Computed values

Q: What does DFT-HSE06 give for BaCuTe3Y (space group Cmcm)?
A: The calculated least direct gap is 1.51 eV.

Task: estimate the DFT-HSE06 result for NaSe2Ta (space group P-6m2).
Answer: calculated least direct gap 1.67 eV

As measured, O2Si (P42/mnm) has an optical gap of 8.75 eV (single crystal, 290 K, optical absorption threshold).
Task: estimate the DFT-HSE06 result for O2Si (space group I-42d).
Answer: calculated least direct gap 7.72 eV

Task: estimate the DFT-HSE06 result for AcClS (space group R-3m).
Answer: calculated least direct gap 4.35 eV

Q: What does r2SCAN+rVV10 give for Ba2ZnAs2 (space group Ibam)?
A: The calculated least direct gap is 0.99 eV.

Q: What does r2SCAN+rVV10 give for CaH6O6Sn (space group R3)?
A: The calculated least direct gap is 4.70 eV.

Q: What does r2SCAN+rVV10 give for Cl3EuLi (space group R3c)?
A: The calculated least direct gap is 1.66 eV.

Q: What does DFT-HSE06 give for Ba2BeH6 (space group C2)?
A: The calculated least direct gap is 4.23 eV.

Task: estimate the r2SCANh result for LiLuO8W2 (space group P2/c).
Answer: calculated least direct gap 5.05 eV, calculated band gap with spin-orbit coupling 4.90 eV, density 7.93 g/cm³ and energy above competing phases -24 meV/atom

Q: What does DFT-HSE06 give for K2MgSn (space group Cmcm)?
A: The calculated least direct gap is 0.77 eV.

Task: estimate the DFT-HSE06 result for Lu7Te8I5 (space group Cm).
Answer: calculated least direct gap 1.77 eV

Q: What does DFT-HSE06 give for CaCuFO (space group P4/nmm)?
A: The calculated least direct gap is 1.54 eV.